Calculated properties

AuCuSn2 [R-3], +1% biaxial strain in the (0001) plane by DFT (LDA) => electronic DOS in a window of about ±0.4 eV centered on the Fermi energy 0.327 states/eV per atom, strain energy 1.795 meV/atom, average of the two in-plane principal stresses (tension taken as positive) 1.567 GPa
wurtzite gallium phosphide [P6_3mc], ε_biax = +2% in the (10-10) plane by DFT-r2SCAN (remark: without LO-TO splitting) => highest Γ-point phonon frequency 362 1/cm [measured: unstrained GaP (zinc blende, F-43m): highest zone-centre phonon 367.3 cm⁻¹ (300 K, Raman scattering)]